Computed values

Crystal	Space group	Case	Functional	Remark	Result	measured
hexagonal Cu₂NBr	P-6m2, No. 187	-	AM05	-	computed Eg 0.00 eV	-
monoclinic Y₅Si₂O₁₂	C2/m, No. 12	-	BEEF-vdW	-	formation energy -3.27 eV per atom	-
monoclinic PbZrSn₂O₇	P2₁/m, No. 11	-	HSE06 hybrid DFT	-	density ρ 6.816 g/cm^3; mean nearest-neighbor separation 2.038 Å; unit-cell parameter a 6.983 Å; lattice constant b 3.986 Å; cell parameter along the c axis 11.47 Å; interaxial angle β in the conventional cell 98.67 deg	-
tetragonal LaRuGe	P4/nmm, No. 129	-	HSE06 hybrid DFT	-	electronic DOS in a window of about ±0.2 eV centered on the Fermi energy 0.684 states/eV per atom	-
NbSTe	Cm	at 6 GPa	r2SCAN+rVV10	-	unit-cell parameter a 25.43 Å; lattice constant b 3.434 Å; cell parameter along the c axis 5.943 Å; density ρ 6.574 g/cm^3; mean nearest-neighbor separation 2.541 Å; minimum distance from S to its nearest neighbors 2.400 Å	-
tetragonal Pb₃In₂O₅Se	P4/mmm, No. 123	-	EV93	doubtful	mean clamped-ion dielectric constant 9.071; direction-averaged n(0) 3.012	-
tetragonal BaV₂HfO₆	P4/mmm, No. 123	-	DFT (PBEsol)	-	formation energy -2.56 eV per atom	-
orthorhombic NiPtCuAl₃	Pmm2, No. 25	under 7.5 GPa pressure	r2SCAN meta-GGA	-	longest center-to-vertex distance in the Al coordination polyhedron 2.908 Å; relative change in volume ΔV/V0 -5.240 %	-
trigonal Be₃Zn₃S₄Te₂	P3m1, No. 156	-0.75% (0001) biaxial strain	DFT (PBEsol)	-	strain energy per atom 1.210 meV per atom; mean in-plane normal stress in the tension-positive convention -1.234 GPa	-
α-BaCu₂Se₂	-	+3% (001) biaxial strain	BEEF-vdW	-	computed Eg 0.52 eV	unstrained BaCu2Se2 (Pnma): band gap 1.8 eV (powder, 295 K, diffuse reflectance)
tetragonal YNbO4	I41/a	at 6 GPa	DFT (PBEsol)	-	computed Eg 3.82 eV	YNbO4 (monoclinic fergusonite, C2/c) at ambient pressure: band gap 4.55 eV (powder, UV-vis diffuse reflectance)
Co4PdNi	Amm2	-	DFT (PBEsol)	-	computed Eg 0.00 eV	-
PdNiGe2	P4mm	-	DFT (PBEsol)	-	electronic DOS in a window of about ±0.2 eV centered on the Fermi energy 0.305 states/eV per atom; mean magnitude of the group velocity on the Fermi surface 6.275 10⁵ m/s	-
orthorhombic In₂Al₃PAs₄	Imm2, No. 44	+2% (001) biaxial strain	WC	-	mean atomic volume 25.2 Å³ per atom	-
cubic PuCo₂	Fd-3m, No. 227	-	rev-vdW-DF2	doubtful: the run may have ended in a false, metastable or unconverged electronic or spin state	electronic DOS in a window of about ±0.2 eV centered on the Fermi energy 3.300 states/eV per atom; maximum local spin moment 0.000 Bohr magnetons	-
ferroelectric LiTaO3	R3c	-	HSE06+BSE	-	electron–hole binding energy of the lowest direct excitonic state 0.546 eV; refractive index at 589 nm including excitonic effects 2.295	refractive index 2.176 (trigonal, at 633 nm)